We ran LDA on tetragonal Na₂ScGaS₄ (space group I-4) and found that its energy of formation is -1.31 eV per atom.
We ran WC on chalcopyrite ZnSiAs₂ (remark: doubtful: it includes the strain energy of another functional's geometry) and found that its energy of formation is -0.17 eV per atom. When it is measured, the formation enthalpy is -92.9 kJ/mol.
When ZrPd5 (space group Cmmm) is calculated with r2SCAN+rVV10, the energy of formation is -0.63 eV per atom.
We ran HSE06 on tetragonal Ag₂HgGeSe₄ (space group I-4) and found that its energy of formation is -0.31 eV per atom.
We ran r2SCAN+D3(BJ) on tetragonal K₂ZnGeO₄ (space group I-4) and found that its energy of formation is -1.92 eV per atom.
When tetragonal NiTa (space group P4/nmm) is calculated with PBEsol, the energy of formation is -0.26 eV per atom.
When PbSb2S4 (space group R-3m) is calculated with LDA, the energy of formation is -0.41 eV per atom.
When TaRuNi4 (space group F-43m) is calculated with AM05 (remark: doubtful: it includes the strain energy of another functional's geometry), the energy of formation is -0.22 eV per atom.
We ran vdW-DF2 on cubic Co₂AlSi (space group Fm-3m) and found that its energy of formation is -0.37 eV per atom.
When monoclinic AlB₃N₃As (space group Pm) is calculated with PBEsol, the energy of formation is -0.58 eV per atom.
When tetragonal RuCuAl (space group P4/nmm) is calculated with optB88-vdW (remark: doubtful: it includes the strain energy of another functional's geometry), the energy of formation is -0.26 eV per atom.
When cubic In₄SbBi₃ (space group P-43m) is calculated with AM05, the energy of formation is -0.01 eV per atom.
We ran MACE-MPA-0 (machine-learned potential) on cubic MgPdCuSi (space group F-43m) and found that its energy of formation is -0.35 eV per atom.
We ran optPBE-vdW on hexagonal KS (space group P6₃/mmc) and found that its energy of formation is -1.12 eV per atom. Experimentally, K2S2 (P-62m) has a formation enthalpy of -432 kJ/mol (powder, 298.15 K, National Bureau of Standards selected value from evaluated thermochemical measurements).
We ran MS-B86bl on Ti2ZnAl3 (space group Cmmm) (remark: doubtful: it includes the strain energy of another functional's geometry) and found that its energy of formation is -0.41 eV per atom.
We ran r2SCAN on tetragonal Ni₆Zn₂N (space group P4/mmm) and found that its energy of formation is -0.14 eV per atom.